Calculated properties

cesium hexabromoselenate (space group Fm-3m); SCAN (remark: doubtful: it includes the strain energy of another functional's geometry); formation energy: -1.24 eV atom⁻¹
Al2SiO5 (space group C2/c); MACE-MPA-0 (machine-learned potential); formation energy: -3.00 eV atom⁻¹ [measured: Al2SiO5 (phase not stated): formation enthalpy -2590.3 kJ/mol (298 K)]
ZnMgO2 (space group P3m1), ordered, space group P3m1, 33% unlike pairs; SevenNet-l3i5 (machine-learned potential); formation energy: -2.04 eV atom⁻¹
AlB5P6 (space group P-6m2); PBE+D3(BJ); formation energy: 0.36 eV atom⁻¹
Co9Ta2Ti (space group P4/mmm); LDA (remark: doubtful: it includes the strain energy of another functional's geometry); formation energy: -0.34 eV atom⁻¹
FePt (space group Pm-3m); PW91 (remark: not the ground state; doubtful: it includes the strain energy of another functional's geometry); formation energy: 0.01 eV atom⁻¹ [measured: FePt (P4/mmm): formation enthalpy -46 kJ/mol, or -0.2384 eV/atom (high-temperature direct synthesis calorimetry)]
MoWNb2S8 (space group Pmm2); optB88-vdW (remark: doubtful: it includes the strain energy of another functional's geometry); formation energy: -1.15 eV atom⁻¹
theta-aluminum oxide; r2SCAN (remark: doubtful: it includes the strain energy of another functional's geometry); formation energy: -3.35 eV atom⁻¹ [measured: Al2O3 (phase not stated): formation enthalpy -1600 kJ/mol, or -3.4 eV/atom (thermochemical)]
HfSiC2 (space group P3m1); PET-OMat-S (machine-learned potential); formation energy: -0.09 eV atom⁻¹
NiPdFeMn (space group P3m1); revPBE (remark: doubtful: it includes the strain energy of another functional's geometry); formation energy: 0.17 eV atom⁻¹
Sb2Se2Te (space group R-3m); r2SCAN+rVV10 (remark: doubtful: it includes the strain energy of another functional's geometry); formation energy: -0.19 eV atom⁻¹
VBiS4 (space group P-6m2); PBE+D3(BJ); formation energy: -0.32 eV atom⁻¹
Al3Cu2Ag (space group Fmm2); PET-OMat-S (machine-learned potential); formation energy: -0.08 eV atom⁻¹
PtNiS2 (space group P-3m1); RPBE (remark: doubtful: it includes the strain energy of another functional's geometry); formation energy: 0.04 eV atom⁻¹
Pt2NbTe6 (space group C2/m); vdW-DF-cx; formation energy: -0.21 eV atom⁻¹
hexagonal nickel antimonide; PBE; formation energy: -0.21 eV atom⁻¹ [measured: formation enthalpy -20 kcal/mol (298 K)]